We ran r²SCAN+rVV10 on RbMn₄AsTe₃ (space group Cmcm) and found that its enthalpy of formation is -0.66 eV/atom.
We ran r²SCANh on Pb₂YF₇ (space group P1) and found that its mean atomic volume is 14.6 Å³ per atom.
When RhNbO₄ (space group Cmmm) is calculated with HSE06, the calculated band gap is 0.77 eV.
We ran G0W0@r²SCAN, before the exciton on cesium scandium double molybdate (space group P3̄m1) and found that its calculated G0W0 band gap without excitonic effects is 6.40 eV.
Measurements on USeS (PbCl2 type, Pnma) find a saturation moment per atom of 0.333 μB. We ran r2SCAN on USeS (space group Immm) and found that its magnetic moment per atom is 0.88 Bohr magnetons per atom.
When P2-sodium cobalt oxide is calculated with r²SCAN+U, the shear elastic modulus is 97.3 GPa and the modulus of elasticity is 242 GPa.
When Pb(PF6)2 (space group P-4m2) is calculated with r²SCAN+rVV10, the magnetic moment per atom is 0.00 Bohr magnetons per atom.
We ran r2SCAN on CrSeCl (space group I4₁md) and found that its mean atomic volume is 21.9 Å³ per atom.
We ran PBE on CsBaInSe3 (space group Cmcm) and found that its density is 4.24 g/cc, its E_hull (compound itself excluded from the hull) is 38 meV per atom and its atomization energy per atom is 3.42 eV/atom.
We ran r2SCAN on Ba3CoFeO7 (space group P1) and found that its enthalpy of formation is -2.21 eV/atom.
Experiment gives PrNiO3 (Pnma) a volume of 11.08 Å³/atom (diffraction). We ran r2SCAN on PrNiO3 (space group Pnma) and found that its mean atomic volume is 11.1 Å³ per atom.
When βII-lithium iron orthosilicate is calculated with r2SCAN, the calculated band gap is 1.21 eV.
When LiLaTe₂ (space group R3̄m) is calculated with r²SCAN+rVV10, the density is 5.29 g/cc, the E_hull (compound itself excluded from the hull) is 33 meV per atom and the atomization energy per atom is 4.30 eV/atom.
We ran PBE on YCo₃Rh₂ (space group P6/mmm) and found that its magnetic moment per atom is 1.01 Bohr magnetons per atom.
When Cs₂Au₄Be (space group F4̄3m) is calculated with r2SCAN, the density is 8.96 g/cc, the E_hull (compound itself excluded from the hull) is -7 meV per atom, the atomization energy per atom is 2.99 eV/atom and the total DOS at the Fermi energy is 0.01 per eV per atom.
As measured, LiCaAlF6 (P-31c) has a volume of 11.57 Å³/atom (diffraction). When LiCaAlF6 (space group P-31c) is calculated with r2SCAN, the mean atomic volume is 11.6 Å³ per atom.